DFT results

* Ba2BiTaO6 (I4/m): DFT-r2SCAN (remark: without LO-TO splitting) highest Γ-point phonon frequency 777 cm^-1
* WNi2Al (Fm-3m): DFT (LDA) (remark: without LO-TO splitting) highest Γ-point phonon frequency 316 cm^-1
* ordered Zn<sub>0.5</sub>Hg<sub>0.5</sub>Te (R3m, rhombohedral): DFT-PBE (remark: without LO-TO splitting) highest Γ-point phonon frequency 164 cm^-1
* ordered Mg<sub>0.75</sub>Zn<sub>0.25</sub>Se (P-6m2, hexagonal): DFT-PBEsol (remark: without LO-TO splitting) highest Γ-point phonon frequency 293 cm^-1
* ordered PbS<sub>0.25</sub>Se<sub>0.25</sub>Te<sub>0.5</sub> (P2/m, monoclinic): DFT-PBE (remark: without LO-TO splitting) highest Γ-point phonon frequency 148 cm^-1
* hcp lanthanum, -1.6% biaxial strain in the (0001) plane: DFT-r2SCAN (remark: without LO-TO splitting) highest Γ-point phonon frequency 60 cm^-1
* ordered Al<sub>0.5</sub>Ga<sub>0.5</sub>Sb (P-4m2, tetragonal): PET-OMAD-S (machine-learned potential) (remark: without LO-TO splitting) highest Γ-point phonon frequency 322 cm^-1
* TiMnO4 (Cmmm): DFT-PBE (remark: without LO-TO splitting) highest Γ-point phonon frequency 766 cm^-1
* 3C-germanium carbide, +2% biaxial strain in the (001) plane: DFT-PBEsol (remark: without LO-TO splitting) highest Γ-point phonon frequency 642 cm^-1
* Pb4TeSe3 (Pm-3m), -2.4% uniaxial strain along [111]: DFT-PBEsol (remark: without LO-TO splitting) highest Γ-point phonon frequency 110 cm^-1
* nickel(II) sulfide (P4<sub>2</sub>/mmc, tetragonal): PET-OMAD-S (machine-learned potential) (remark: without LO-TO splitting) highest Γ-point phonon frequency 423 cm^-1; vs lab value: NiS (R3m): highest zone-centre phonon 370 cm⁻¹ (Raman)
* In2GaAl3N6 (P3m1): PET-OMat-S (machine-learned potential) (remark: without LO-TO splitting) highest Γ-point phonon frequency 782 cm^-1
* ordered Hf<sub>0.5</sub>Zr<sub>0.5</sub>S<sub>2</sub> (P2/m, monoclinic), +2% biaxial strain in the (100) plane, other dimensions held: PBE+D3(BJ) (remark: without LO-TO splitting) highest Γ-point phonon frequency 318 cm^-1
* TiAlSnLaO<sub>6</sub> (F-43m, cubic): DFT-PBE (remark: without LO-TO splitting) highest Γ-point phonon frequency 777 cm^-1
* L12 Al<sub>3</sub>Li: DFT-PBEsol (remark: without LO-TO splitting) highest Γ-point phonon frequency 372 cm^-1
* ordered MgTi<sub>0.5</sub>Hf<sub>0.5</sub>O<sub>3</sub> (R3, rhombohedral): MACE-MPA-0 (machine-learned potential) (remark: without LO-TO splitting) highest Γ-point phonon frequency 669 cm^-1
* C (Fd-3m): DFT-PBE (remark: without LO-TO splitting) highest Γ-point phonon frequency 1291 cm^-1; vs lab value: highest zone-centre phonon 1332 cm⁻¹ (diamond, single crystal, T2g, Raman)
* Zr<sub>2</sub>HfSiO<sub>8</sub> (Amm2, orthorhombic): SevenNet-0 (machine-learned potential) (remark: without LO-TO splitting) highest Γ-point phonon frequency 791 cm^-1
* Pt<sub>2</sub>Co<sub>3</sub>Fe<sub>5</sub> (P4/mmm, tetragonal): MACE-MPA-0 (machine-learned potential) (remark: without LO-TO splitting) highest Γ-point phonon frequency 256 cm^-1
* Ti3Ta2Ru4Cu (P4mm): MACE-MPA-0 (machine-learned potential) (remark: without LO-TO splitting) highest Γ-point phonon frequency 315 cm^-1
* CuPt-ordered InGaSb2 (R3m): PBE+D3(BJ) (remark: without LO-TO splitting) highest Γ-point phonon frequency 213 cm^-1
* Ni<sub>3</sub>Pt<sub>3</sub>Si<sub>2</sub> (Pmmm, orthorhombic): PET-OMat-S (machine-learned potential) (remark: without LO-TO splitting) highest Γ-point phonon frequency 325 cm^-1
* CaFCl (P4/nmm, tetragonal), on the lattice of SrFCl: PET-OMat-S (machine-learned potential) (remark: without LO-TO splitting) highest Γ-point phonon frequency 286 cm^-1
* ordered Mg<sub>0.25</sub>Cd<sub>0.25</sub>Zn<sub>0.5</sub>S (P3m1, trigonal): DFT-PBEsol (remark: without LO-TO splitting) highest Γ-point phonon frequency 378 cm^-1
* PbCsClBr<sub>2</sub> (P4/mmm, tetragonal): DFT (LDA) (remark: without LO-TO splitting) highest Γ-point phonon frequency 149 cm^-1
* gray selenium: PET-OMat-S (machine-learned potential) (remark: without LO-TO splitting) highest Γ-point phonon frequency 227 cm^-1; vs lab value: highest zone-centre phonon 233 cm⁻¹ (trigonal, vibrational spectroscopy)
* GaAs (F-43m), on the lattice of GaP: DFT-PBEsol (remark: without LO-TO splitting) highest Γ-point phonon frequency 305 cm^-1; vs lab value: unstrained GaAs (F-43m): highest zone-centre phonon 268.2 cm⁻¹ (far-infrared ellipsometry)
* Cu<sub>3</sub>NaO<sub>2</sub> (R-3m, rhombohedral): DFT-PBEsol (remark: without LO-TO splitting) highest Γ-point phonon frequency 663 cm^-1
* NiIrGeSi (Pm, monoclinic): PET-OMat-S (machine-learned potential) (remark: without LO-TO splitting) highest Γ-point phonon frequency 412 cm^-1
* Fe3Co2Ni (P4/mmm): DFT-PBE (remark: without LO-TO splitting) highest Γ-point phonon frequency 257 cm^-1
* wurtzite indium arsenide: GFN1-xTB (tight binding) (remark: without LO-TO splitting) highest Γ-point phonon frequency 232 cm^-1; vs lab value: InAs (P63mc): highest zone-centre phonon 217.2 cm⁻¹ (nanostructure, 78 K, Raman scattering)
* germanium monosulfide, two-dimensional structure, -1.2% uniaxial strain in its plane, at right angles to a shortest lattice vector: DFT (LDA) (remark: without LO-TO splitting) highest Γ-point phonon frequency 329 cm^-1